First-principles data

C15 TiCr2, -1.5% (001) biaxial strain by HSEsol → volume per atom 13 Å^3/atom; vs expt.: unstrained TiCr2 (P63/mmc): volume 14.05 Å³/atom (diffraction)
Mg3Hf4Zr2 (P-1), at 3 GPa by r²SCAN → longest Mg–X distance (X = first-shell neighbor) 3.196 angstrom, (V − V0)/V0 -3.508 %
LiPbF3 (R3m) by MS1 → hole conductivity effective mass (directional harmonic mean) 1.506 m_e
monoclinic AlNbO4 (C2/m) by MACE-MPA-0 (machine-learned potential) → formation energy -2.9 eV atom⁻¹
SrTiO3 (P21/m) by r2SCAN+rVV10 (remark: doubtful: it includes the strain energy of another functional's geometry) → formation energy -3.4 eV atom⁻¹; vs expt.: SrTiO3 (Pm-3m): formation enthalpy -1680.7 kJ/mol (298 K)
Al2ZrO5 (Cmcm), +1% (001) biaxial strain by r²SCAN → lowest q = 0 optical phonon frequency ν_opt (minus sign if imaginary) 27.09 1/cm, average electronic part of the relative permittivity 3.446, n_avg (long-wavelength limit, mean over directions) 1.856
Sr2Mg2HfScPd4 (C222) by PET-OMat-S (machine-learned potential) (remark: without LO-TO splitting) → highest phonon wavenumber at q = 0 (without LO–TO splitting) 278 1/cm
Cs2KAt3 (P-3m1), keeping the Rb2KAt3 lattice by GGA-PBEsol → computed energy gap 3.1 eV